Calculated properties

Ti2Co3Al3 (P-4m2) | DFT-PBE | volume: 13 Å³/atom
MgO (Fm-3m) | DFT-r2SCAN | volume: 9 Å³/atom; vs experiment: volume = 9.34 Å³/atom (300 K, diffraction)
Ca2BiH (P-6m2, hexagonal), at a pressure of 6 GPa | DFT (LDA) | volume: 28 Å³/atom
Fe7Pt (Im-3m, cubic) | LAK | volume: 13 Å³/atom
M'-LuTaO4 | WC | volume: 12 Å³/atom; vs experiment: volume = 11.92 Å³/atom (diffraction)
Pt3Pd2Ni3Si4 (Pm, monoclinic), under uniaxial strain of +0.5% in the [001] direction | DFT-PBE | volume: 14 Å³/atom
In8GeSiO16 (P-1, triclinic), at a pressure of 2 GPa | DFT-PBEsol | volume: 13 Å³/atom
L10 CoPt | DFT-PBE | volume: 14 Å³/atom; vs experiment: volume = 13.34 Å³/atom (diffraction)
Pb2ZrSnO6 (P4mm, tetragonal), at a pressure of 7.5 GPa | DFT-PBEsol | volume: 13 Å³/atom
WSeTe (Pm, monoclinic) | optB88-vdW | volume: 25 Å³/atom
ordered PtSe1.5Te0.5 (P-3m1, trigonal) | r2SCAN+D3(BJ) | volume: 22 Å³/atom
ordered Ge0.3125Si0.6875 (Pm, monoclinic), -1% biaxial strain parallel to (010) | GFN1-xTB (tight binding) | volume: 22 Å³/atom
Sr2RuNbO6 (P4/mmm, tetragonal), +1.6% biaxial strain parallel to (110) | DFT-PBE | volume: 13 Å³/atom
Fe2CoPt (Pmm2, orthorhombic), +1.6% biaxial strain parallel to (001) | MACE-MPA-0 (machine-learned potential) | volume: 13 Å³/atom
Si4C3Ge (Amm2), +2% uniaxial strain along [001] | DFT-r2SCAN | volume: 13 Å³/atom
KCrAs2S7 (C2, monoclinic) | DFT-PBEsol | volume: 25 Å³/atom
Sn3Se2Te (P-3m1, trigonal) | DFT-PBE | volume: 29 Å³/atom
beta-GaN | DFT-PBE | volume: 12 Å³/atom; vs experiment: GaN (P63mc): volume = 11.52 Å³/atom (diffraction)
SrZrO3 (Cmcm, orthorhombic), -1.5% biaxial strain parallel to (001) | CHGNet 0.3.0 (machine-learned potential) | volume: 14 Å³/atom; vs experiment: unstrained SrZrO3 (Pnma): volume = 13.79 Å³/atom (diffraction)
Na2CdSnSe4 (C2/m), -1.5% biaxial strain in the (010) plane | DFT-PBEsol | volume: 23 Å³/atom
HfZrNb2Si8 (Imm2, orthorhombic) | MACE-MPA-0 (machine-learned potential) | volume: 16 Å³/atom
AgSbHf2O6 (R3, rhombohedral) | optB88-vdW (remark: doubtful: it relaxed to a cell whose proportions differ from the given one's by over 8%) | volume: 14 Å³/atom
Sr3ZrHf2O9 (P4/mmm, tetragonal) | CHGNet 0.3.0 (machine-learned potential) | volume: 14 Å³/atom
WO3 (Cmcm, orthorhombic) | DFT (LDA) | volume: 14 Å³/atom; vs experiment: WO3 (P21/c): volume = 13.24 Å³/atom (diffraction)